Computed values

La4BiAsSb2 (space group P2/m)
functional: PET-OMAD-S (machine-learned potential)
volume: 33.3 Å3/atom

PdSn (space group P63/mmc)
functional: rVV10
volume: 21.3 Å3/atom
observed: PdSn (Pnma): volume = 18.74 Å³/atom (diffraction)

Cd2Mg5Se7 (space group R3m)
functional: DFT (PBEsol)
volume: 26.7 Å3/atom

Ti3AuAl2 (space group P4/mmm)
functional: optPBE-vdW
volume: 16.5 Å3/atom